Computed values

We ran PBE0@PBE on MgTaNbO₆ (P4̄2₁m) (biaxial ε∥ = -3.6%, (001) plane) and found that its computed band gap is 5.3 eV.
When SnSi₂O₆ (C2) (biaxial ε∥ = -2.4%, (100) plane) is calculated with SevenNet-l3i5 (machine-learned potential), the volume is 14 Å³ per atom.
When a two-dimensional crystal of NiSBr is calculated with HSE06, the computed band gap is 0.0 eV.
We ran MACE-MPA-0 (machine-learned potential) on Al₄BiAs₂Sb (R3m) and found that its shear modulus (Hill average) is 23.96 GPa, its Young's modulus (Hill average) is 62.87 GPa, its elastic constant C11 is 89.90 GPa, its elastic constant C12 is 37.21 GPa, its elastic constant C13 is 35.91 GPa and its elastic constant C33 is 103.8 GPa.
We ran revPBE on HfTiO₄ (P4̄m2) and found that its volume is 11 Å³ per atom.
When hcp Hf is calculated with r²SCAN (remark: without LO-TO splitting), the top optical phonon is 94 cm⁻¹.
We ran PBE on C15 CaPd2 (Fd-3m) and found that its lowest optical phonon at the zone centre (negative if imaginary) is 72.06 cm⁻¹.
We ran LDA on Ga3P2As (Cm) and found that its hole mass (harmonic mean over directions) is 0.197 m_e.
We ran GLLB-SC on AlBN₂ (P3m1) (remark: doubtful) and found that its mean electron mass is 1.16 electron masses.
Experimentally, unstrained Bi2Te3 (R-3m) has a smallest direct gap of 0.18 eV. We ran PBE+D3(BJ) on Bi₂Te₃ (R3̄m) (biaxial ε∥ = +1%, (0001) plane) and found that its computed smallest direct gap is 0.188 eV.
We ran HSE06@PBE on Mg2Cd2SeTe3 (Cm) (-0.8% uniaxial strain along [001]) and found that its computed band gap is 2.0 eV.
When Hf2Ag (Cmcm) is calculated with PET-OMat-S (machine-learned potential), the shear modulus (Hill average) is 35.02 GPa, the Young's modulus (Hill average) is 94.44 GPa, the highest zone-centre vibration of the computed cell is 155.0 cm⁻¹ and the energy relative to the I4/mmm order is 206.8 meV/atom.
We ran PBE on In₂NiSn (P4/mmm) and found that its density of states within about 0.2 eV of the Fermi level is 0.498 states/eV per atom and its mean Fermi velocity is 7.338 10⁵ m/s.
We ran PBE on GaAlAs₂ (P3m1) and found that its bulk modulus is 64 GPa.
When Al₅P₃As₂ (I4̄m2) (biaxial ε∥ = -2.25%, (110) plane) is calculated with r²SCAN, the lowest optical phonon at the zone centre (negative if imaginary) is 87.65 cm⁻¹, the mean electronic relative permittivity is 7.648 and the long-wavelength refractive index (mean over directions) is 2.765.
We ran PET-MAD-S 1.6 (machine-learned potential) on TaVS5 (C2/m) and found that its lowest optical phonon at the zone centre (negative if imaginary) is -113.0 cm⁻¹.
When Ag₂I₃ (R3̄c) (under an applied pressure of 4.5 GPa) is calculated with GFN1-xTB (tight binding), the density of states within about 0.2 eV of the Fermi level is 0.782 states/eV per atom.
When HfZrMo₂N₄ (C2) is calculated with PBE (remark: doubtful: it includes the strain energy of another functional's geometry), the energy of formation is -1.0 eV per atom.
When Li₈CoO₆ (P6₃cm) ([0001] axis strained uniaxially by +1%) is calculated with PBE, the volume is 10 Å³ per atom.
We ran LDA on Bi₄SSe₃I₄ (Pm) and found that its computed band gap is 1.3 eV.
When BaGd (Pm3̄m) is calculated with LDA, the energy of formation is 0.3 eV per atom.
When InGaAl₂Sb₄ (P4̄m2) is calculated with PET-OMat-S (machine-learned potential), the bulk modulus is 43 GPa.
When SnReSe₄ (P2/m) is calculated with rev-vdW-DF2, the density of states within about 0.2 eV of the Fermi level is 0.662 states/eV per atom, the spin polarisation near the Fermi level is 17.36 % and the largest spin moment on one atom is 0.750 μB.
Experimentally, GaN (F-43m) has a highest zone-centre phonon of 552 cm⁻¹. We ran PBE on rock-salt GaN (Fm3̄m) (remark: without LO-TO splitting) and found that its top optical phonon is 210 cm⁻¹.
We ran PBEsol on Al₂AsSb (P4̄m2) and found that its volume is 20 Å³ per atom.
When a two-dimensional crystal of GeBi₂Te₄ is calculated with PBE (remark: without LO-TO splitting), the top optical phonon is 148 cm⁻¹.
Measurements on unstrained AlN (wurtzite, P63mc) find a = 3.11, c = 4.97 Å and a density of 3.2 g/cm³ (technical-grade ceramic, approximate guide value). We ran PBE on AlN ([0001] axis strained uniaxially by -2%) and found that its lattice constant a is 3.142 Å, its lattice constant c is 4.916 Å, its density is 3.239 g/cm³, its mean distance to the nearest neighbour is 1.898 Å, its shortest distance from Al to its first shell of neighbours is 1.898 Å and its longest distance from Al to its first shell of neighbours is 1.899 Å.
We ran PET-OMat-S (machine-learned potential) on Ga₃PNSb (Imm2) and found that its shear modulus (Hill average) is 34.13 GPa and its Young's modulus (Hill average) is 88.58 GPa.
When MoAg (P6̄m2) is calculated with PW91, the volume is 17 Å³ per atom.
When Co₄HfZrSi₄ (P4/mmm) ([110] axis strained uniaxially by +3.6%) is calculated with PBEsol, the volume is 13 Å³ per atom.
Measurements on SiC (P63mc) find a volume of 10.34 Å³/atom (diffraction). When wurtzite SiC (initially wurtzite) is calculated with PBEsol, the volume is 10 Å³ per atom.
We ran PET-OMat-S (machine-learned potential) on TlVC₂ (R3m) (remark: without LO-TO splitting) and found that its top optical phonon is 821 cm⁻¹.